## HfO2 in P42/nmc, (100) surface plane, 7.1 Å film
HSE06@PBE results
calculated smallest direct gap: 5.555 eV
measured: bulk HfO2 (phase not stated): smallest direct gap = 5.9 eV

## β-Sn3N4, (0001) surface plane, 3.4 Å film
PBE+D3(BJ) results
calculated smallest direct gap: 1.373 eV
measured: bulk Sn3N4 (γ, spinel, Fd-3m): band gap = 1.55 eV

## wurtzite ZnS, (10-10) surface plane, 13.3 Å film
HSE06@PBE results
calculated smallest direct gap: 3.306 eV
measured: bulk ZnS (2H, P63mc): band gap = 3.91 eV (2 K, gap at Gamma)

## skippenite (Bi2Se2Te) in R-3m
rev-vdW-DF2 results
calculated smallest direct gap: 0.402 eV
measured: Bi2Se2Te (alloy, R-3m): band gap = 0.25 eV (ARPES at 10-80 K)

## zinc blende CdTe in F-43m
HSE06@PBE results
calculated smallest direct gap: 1.481 eV
measured: band gap = 1.5 eV (zinc blende)

## B20 OsSi
HSEsol results
calculated smallest direct gap: 1.186 eV
measured: band gap = 0.34 eV (cubic FeSi type, 300 K)

## MgCdZnTe3 in P3m1, (11-20) surface plane, 6.8 Å film
HSE06@PBE results
calculated smallest direct gap: 2.520 eV

## MoSeTe in P63mc, 2D sheet, 2 layers
LDA results
calculated smallest direct gap: 0.865 eV

## ordered Ga0.2Al0.8Sb in R3m, (11-20) surface plane, 4.4 Å film
PBE results
calculated smallest direct gap: 1.467 eV
measured: Ga0.2Al0.8Sb (alloy, F-43m): band gap = 1.49 eV (300 K, cast ingot, p-type 8.6e17 to 2.8e18 cm-3, optical)

## α-SnSe in Pnma, sheet, 1 layer
LDA results
calculated smallest direct gap: 0.889 eV
measured: bulk SnSe (orthorhombic layered Pmcn, Pnma): smallest direct gap = 1.05 eV (300 K, polarised white-light reflection/transmission)

## wurtzite InN, (11-20) surface plane, 5.2 Å film
LDA results
calculated smallest direct gap: 0.345 eV
measured: bulk InN (wurtzite, P63mc): band gap = 0.7 eV (298 K, approximate)

## ordered Cd0.75Hg0.25Te in Cm
HSE06@PBE results
calculated smallest direct gap: 0.990 eV
measured: Cd0.75Hg0.25Te (alloy, F-43m): optical gap = 1.15 eV (film, electrodeposited as x = 0.72, annealed at 300 C with Hg loss, optical absorption)

## ZnO, (10-10) thin film, about 11 Å thick
HSE06@PBE results
calculated smallest direct gap: 2.506 eV

## 1T-SnSSe, 2D sheet, 1 layer
LDA results
calculated smallest direct gap: 1.235 eV

## Pb2TeS in P4/mmm, (110) surface, 9.4 Å film
r2SCAN results
calculated smallest direct gap: 0.402 eV

## SnGeSeTe in R3m, (11-20) surface, 8.4 Å film
HSE06@PBE results
calculated smallest direct gap: 1.099 eV

## GaAl2P2As in Imm2
PBEsol results
calculated smallest direct gap: 1.524 eV

## M'-YTaO4 in P2/c, (010) surface plane, 16.3 Å film
HSE06@PBE results
calculated smallest direct gap: 6.173 eV
measured: bulk YTaO4 (C2/c): band gap = 5.0 eV (transmittance)

## Ga5NP3As in Imm2, (100) surface plane, 3.8 Å film
r2SCAN0 results
calculated smallest direct gap: 2.376 eV

## Bi2SSeTe in R3m
HSE06@PBE results
calculated smallest direct gap: 0.344 eV

## In2NP in P3m1, (11-20) surface plane, 7.8 Å film
PBE results
calculated smallest direct gap: 0.678 eV

## CsKTl2O2 in P-1
HSE06@PBE results
calculated smallest direct gap: 2.196 eV

## ordered Sn0.5Si0.5O2 in P-421m
PBE+D3 results
calculated smallest direct gap: 1.614 eV

## Ga2Al3As4Sb in R3m, (11-20) surface plane, 8.2 Å film
PBEsol results
calculated smallest direct gap: 1.219 eV